{"compound": "IrCu2Al4", "space_group": "Cmmm, no. 65", "system": "P = 1.5 GPa", "method": "r2SCAN", "D(E) averaged from about 0.2 eV below to about 0.2 eV above EF [states/eV per atom]": 0.225}
{"compound": "FeGe2", "space_group": "I4/mcm", "system": "+3% shear strain between [110] and [001]", "method": "PBEsol", "D(E) averaged from about 0.2 eV below to about 0.2 eV above EF [states/eV per atom]": 0.484, "near-EF spin polarization [%]": -25.76, "maximum local spin moment [μ_B]": 1.171, "total energy per atom referenced to zero strain [meV per atom]": 2.397, "shearing stress [GPa]": 1.878, "measured": "unstrained FeGe2 (I4/mcm): ordered moment 1.2 μB (for Fe)"}
{"compound": "IrAg7", "space_group": "Fm-3m, no. 225", "method": "PBEsol", "heat of formation [eV atom⁻¹]": 0.17}
{"compound": "Ti2MoSiGe5", "space_group": "C2, no. 5", "method": "optB88-vdW", "D(E) averaged from about 0.2 eV below to about 0.2 eV above EF [states/eV per atom]": 0.329}